## Na3WO3F3 (space group R3, rhombohedral)
GGA-PBEsol results
average electron effective mass: 2.40 mₑ

## HfZrSi (space group P4/nmm, tetragonal)
LDA results
electronic density of states near the Fermi level (within about 0.2 eV): 0.605 states/eV per atom

## AuSbO4 (space group C2/c, monoclinic)
GGA-PBEsol results
volume: 16 Å3/atom

## Co3InAl2 (space group P4/mmm, tetragonal)
HSEsol results
K_0: 195 GPa

## SrGa2O4 (space group Pnma, orthorhombic)
HSE results
volume: 11 Å3/atom
experiment: SrGa2O4 (P21/c): volume = 14.42 Å³/atom (diffraction)

## Ba2PdLi (space group R3m, rhombohedral)
LDA (VWN) results
calculated energy band gap: 0.0 eV

## Ru3Pt2Ni (space group P4/mmm, tetragonal), +1.5% biaxial strain in the (100) plane
GGA-PBEsol results
softest optical mode frequency at q = 0 (negative if unstable): 83.84 1/cm

## Sr2MnO3 (space group Immm, orthorhombic)
AM05 results
total magnetic moment per atom: 0.6 Bohr magnetons per atom